{"formula": "InGa2AlO6", "sg": "R3", "case": "neutral Ga-on-In antisite, 40-atom cell", "xc": "LAK", "calculated widest band gap in the vicinity of the Fermi level [eV]": 3.656, "calculated ε(lowest unoccupied) − ε(highest occupied) [eV]": 3.656}
{"formula": "ε-Au3In (100) surface", "case": "4.7 Å film", "xc": "PBEsol", "mean density of states in a window of roughly ±0.2 eV centred on EF [states/eV per atom]": 0.376}
{"formula": "MgZn5O6", "sg": "C2", "xc": "r2SCAN", "calculated band gap [eV]": 1.59}
{"formula": "Sn2SO", "case": "freestanding sheet", "xc": "PBE", "remark": "doubtful", "CBM depth below vacuum [eV]": 3.57}
{"formula": "MoP2 (010) surface", "sg": "Cmc21", "case": "22.3 Å film", "xc": "r2SCAN+rVV10", "work function φ [eV]": 4.90}
{"formula": "B20 CoSi (001) surface", "sg": "P213", "case": "8.9 Å film", "xc": "PBE", "mean nearest-neighbor separation [Å]": 2.310, "slab thickness between the outermost nuclei [Å]": 7.342, "shortest interatomic distance [Å]": 2.290}
{"formula": "CsICl2 (11-20) surface", "sg": "R-3m", "case": "6.0 Å film", "xc": "LDA", "mean nearest-neighbor separation [Å]": 2.757, "slab thickness between the outermost nuclei [Å]": 3.384, "shortest interatomic distance [Å]": 2.541}
{"formula": "Ge3N4", "case": "(0001) film, about 8 Å thick, with P for the outermost N", "xc": "LDA", "calculated band gap [eV]": 0.91}
{"formula": "Mg2ZnCl6", "sg": "C2/m", "case": "sheet, 2 layers", "xc": "PBE+D3(BJ)", "CBM depth below vacuum [eV]": 3.19}
{"formula": "RbBa2PCl2 (11-20) surface", "sg": "P-6m2", "case": "8.9 Å film", "xc": "r2SCAN", "CBM depth below vacuum [eV]": 1.46}
{"formula": "Hf3ZrSeS7", "case": "freestanding sheet", "xc": "PBEsol", "remark": "doubtful: it includes the strain energy of another functional's geometry", "mixing enthalpy ΔH_mix with respect to Hf3ZrS8 and Hf3ZrSe8 in the same 2D structure [meV atom⁻¹]": 0.801}
{"formula": "NbN", "sg": "P-3m1", "case": "O replacing N (O_N), 1 in 18", "xc": "MACE-MPA-0 (machine-learned potential)", "energy of substitution [eV]": -0.78}
{"formula": "Ga4Se3S", "sg": "P3m1", "case": "neutral Se vacancy (site 1 of 3), 32-atom cell, from the pure elements", "xc": "LDA", "remark": "doubtful: it includes the strain energy of another functional's geometry", "formation energy [eV]": 2.88}
{"formula": "In2SeS", "case": "neutral missing S atom (V_S) in a sheet, 36-atom cell", "xc": "PBEsol", "remark": "doubtful", "CBM depth below vacuum [eV]": 4.82}
{"formula": "In4As3P", "sg": "P-43m", "case": "Si replacing P (Si_P), 1 in 4", "xc": "PET-OMat-S+D3(BJ) (machine-learned potential)", "energy of substitution [eV]": 1.31}
{"formula": "CdSb", "sg": "Pbca", "xc": "PBEsol", "volume per atom [Å^3/atom]": 28.4, "measured": "volume 28.46 Å³/atom (diffraction)"}
{"formula": "K4Mg3NiF12", "sg": "Im-3m", "xc": "r2SCAN", "crystal density [g/cm3]": 3.403, "mean nearest-neighbor separation [Å]": 2.148, "unit-cell edge length a [Å]": 7.956, "average distance between Ni and its 6 nearest neighbours [Å]": 2.004, "average distance between Mg and its 6 nearest neighbours [Å]": 1.984}
{"formula": "InAl2N3", "sg": "Cmc21", "xc": "PBEsol", "volume per atom [Å^3/atom]": 11.9}
{"formula": "HfTiV2O8", "sg": "Immm", "case": "N replacing O (N_O) (next to 1 Ti and 2 V), 12.5% N", "xc": "r2SCAN", "mean density of states in a window of roughly ±0.4 eV centred on EF [states/eV per atom]": 0.101, "electron spin polarization in an energy window around EF [%]": 76.01, "net μ_spin per cell [μ_B]": 1, "largest on-site spin moment [μ_B]": 0.929}
{"formula": "Ga3AlAs4", "sg": "Cm", "case": "(010) surface, 9.9 Å film", "xc": "PBE0@PBE", "calculated band gap [eV]": 2.56, "measured": "Ga0.75Al0.25As (alloy, F-43m): band gap 1.81 eV (film, 300 K, direct, reflectivity)"}
{"formula": "rhombohedral MoSe2", "case": "freestanding sheet, 1 layer", "xc": "LDA", "CBM depth below vacuum [eV]": 4.21}
{"formula": "TiGeSi (100) surface", "sg": "C2/c", "case": "10.6 Å film", "xc": "PBEsol", "mean nearest-neighbor separation [Å]": 2.547, "slab thickness between the outermost nuclei [Å]": 8.680, "shortest interatomic distance [Å]": 2.520}
{"formula": "PbF4", "sg": "I4/mmm", "case": "freestanding sheet, 2 layers", "xc": "LDA", "ionization energy [eV]": 10.90}
{"formula": "orthorhombic SrHfO3 (001) surface", "sg": "Pnma", "case": "8.6 Å film", "xc": "SevenNet-l3i5 (machine-learned potential)", "E_surf [J m-2]": 1.22}